Simulation summary

| Crystal | Symmetry | Case | Theory | Remark | Result | measured |
|---|---|---|---|---|---|---|
| SnSi5Ge6 | #8 | +1.2% uniaxial strain along [100] | DFT (PBE) | doubtful: the gap is so narrow that the bands may be inverted | directionally averaged hole effective mass (harmonic mean) 0.089 m_0 | - |
| MgGePBi | #160 | at 4 GPa | DFT (PBE) | - | unit-cell parameter a 3.508 Å; lattice constant c 27.26 Å; density 5.776 g/cm^3; ⟨dNN⟩ 2.553 Å; distance from magnesium to the closest atom in its first coordination shell 2.498 Å; longest Mg–neighbour distance in the first coordination sphere 2.498 Å | - |
| rock-salt tantalum carbide | - | - | DFT (PBEsol) | - | density of states within about 0.2 eV of the Fermi energy 0.311 states/eV per atom; mean carrier speed at the Fermi energy 9.661 10⁵ m/s | - |
| nickel palladium germanide (NiPdGe2) | #31 | -4.5% biaxial strain in the (001) plane | SevenNet-l3i5 (machine-learned potential) | - | volume per atom 14.9 Å³/atom | - |
| TiPtSi | F-43m | on the lattice of HfPtSi | hybrid DFT (HSE06) | - | calculated band-gap energy 1.60 eV | - |
| Ag2H2OTe | #6 | - | DFT (PBEsol) | without LO-TO splitting | highest phonon wavenumber at q = 0 (without LO–TO splitting) 3553 1/cm | - |
| gallium indium aluminum nitride (Ga2InAl2N5) | #160 | +1% biaxial strain in the (0001) plane | DFT (PBE) | - | strain energy 3.189 meV atom⁻¹; ⟨σ∥⟩ (tension positive) 5.046 GPa | - |
| platinum dioxide | - | atomically thin sheet | DFT (PBEsol) | without LO-TO splitting | highest phonon wavenumber at q = 0 (without LO–TO splitting) 580 1/cm | - |
| zinc-blende beryllium selenide | #216 | -1.2% uniaxial strain along [111] | PET-MAD-S 1.6+D3(BJ) (machine-learned potential) | - | volume per atom 16.8 Å³/atom | - |
| NiSe2 | Pa-3 | -3% biaxial strain in the (111) plane | DFT (PBEsol) | - | density of states within about 0.4 eV of the Fermi energy 0.572 states/eV per atom; strain energy 18.48 meV atom⁻¹; ⟨σ∥⟩ (tension positive) -6.096 GPa | - |
| FeCoNi2 intermetallic | #47 | -3% biaxial strain in the (001) plane | DFT (PBEsol) | doubtful | net magnetization 1.38 μ_B/atom | - |
| ordered CdS0.5Se0.5 | #6 | -1% uniaxial strain along [100] | Stillinger-Weber (force field) | - | volume per atom 26.1 Å³/atom | - |
| GaScN2 | P3m1 | - | DFT (r2SCAN) | - | density 4.567 g/cm^3; ⟨dNN⟩ 1.990 Å; unit-cell parameter a 3.373 Å; lattice constant c 5.266 Å; average distance from the Sc site to its 4 nearest neighbors 2.071 Å | - |
| strontium zirconium tin oxide (Sr2ZrSnO6) | #225 | on the lattice of Ba2ZrSnO6 | B3LYP | - | calculated Eg (direct) 5.910 eV | - |
| barium hafnium zirconium oxide (Ba2HfZrO6) | #123 | -1.5% uniaxial strain along [110] | DFT (PBEsol) | - | mean ε_trans 0.400 % | - |
| Hf5Al2C3 | R-3m | +0.5% biaxial strain in the (0001) plane | DFT (PBE) | - | unit-cell parameter a 3.303 Å; lattice constant c 50.98 Å; density 10.16 g/cm^3; ⟨dNN⟩ 2.418 Å; distance from aluminum to the closest atom in its first coordination shell 3.015 Å; longest Al–neighbour distance in the first coordination sphere 3.303 Å | - |
| beta-tin monoselenide | #63 | - | DFT (LDA) | doubtful: the gap is so narrow that the bands may be crossed or inverted | calculated band-gap energy 0.14 eV | SnSe (phase not stated): band gap = 0.9 eV (indirect, bulk) |
| Li2PbMoSe4 | Pmm2 | at 2 GPa | DFT (PBEsol) | - | unit-cell parameter a 3.819 Å; cell length b 5.161 Å; lattice constant c 8.418 Å; density 6.335 g/cm^3; ⟨dNN⟩ 2.587 Å; average distance from the Mo site to its 6 nearest neighbors 2.566 Å | - |
| zirconium platinum sulfide (ZrPtS4) | #10 | +2.4% uniaxial strain along [010] | PBE+D3(BJ) | - | strain energy 5.054 meV atom⁻¹; axial stress under uniaxial loading (tensile positive) 3.467 GPa | - |
| alpha-bismuth | - | -0.75% biaxial strain in the (0001) plane | DFT (PBEsol) | doubtful: the k-mesh, or the interpolation on it, may be too coarse | density of states within about 0.2 eV of the Fermi energy 0.053 states/eV per atom | - |
| chalcopyrite AgGaSe2 | I-42d | -0.8% uniaxial strain along [100] | PET-OMat-S (machine-learned potential) | - | strain energy 0.154 meV atom⁻¹; axial stress under uniaxial loading (tensile positive) -0.250 GPa | - |
| ordered Ge0.5Si0.5O2 | #5 | - | DFT (PBE) | - | volume per atom 16.1 Å³/atom | - |
| LiAlSbNbO6 | #6 | - | MACE-MPA-0+D3(BJ) (machine-learned potential) | without LO-TO splitting | highest phonon wavenumber at q = 0 (without LO–TO splitting) 814 1/cm | - |
| TlGaSSe | P-6m2 | +3% uniaxial strain along [11-20] | rVV10 | - | volume per atom 27.5 Å³/atom | - |
| aluminum indium gallium antimonide (AlInGa6Sb8) | #216 | at 2 GPa | DFT (LDA) | doubtful: the gap is so narrow that the bands may be crossed or inverted | calculated band-gap energy 0.05 eV | - |
| Heusler SnFeRu2 | - | +2.4% biaxial strain in the (001) plane | DFT (PBEsol) | - | density of states within about 0.2 eV of the Fermi energy 0.682 states/eV per atom; mean carrier speed at the Fermi energy 3.312 10⁵ m/s; spin polarization around the Fermi energy 50.49 %; largest local spin magnetic moment μ_spin 3.083 μ_B; strain energy 15.07 meV atom⁻¹; ⟨σ∥⟩ (tension positive) 7.013 GPa | unstrained SnFeRu2 (Fm-3m): ordered moment = 3.16 μB (for Fe, 15 K, neutron powder diffraction) |
| GeBi3InTe7 | P3m1 | at 1 GPa | HSE06@PBE | - | calculated Eg (direct) 0.811 eV | - |
| CoNiCu2 intermetallic | #99 | - | DFT (LDA) | - | net magnetization 0.46 μ_B/atom | - |
| WSiC2 | #186 | - | MACE-MPA-0 (machine-learned potential) | without LO-TO splitting | highest phonon wavenumber at q = 0 (without LO–TO splitting) 698 1/cm | - |
| L12 scandium trialuminide | #221 | at 8 GPa | DFT (r2SCAN) | - | density of states within about 0.2 eV of the Fermi energy 0.273 states/eV per atom; mean carrier speed at the Fermi energy 8.425 10⁵ m/s | - |
| ordered Sn0.5Si0.5O2 | #4 | - | SevenNet-0 (machine-learned potential) | - | heat of formation -2.09 eV per atom | - |
| GaTlSeTe | #69 | - | PBE0@PBE | - | calculated band-gap energy 1.31 eV | - |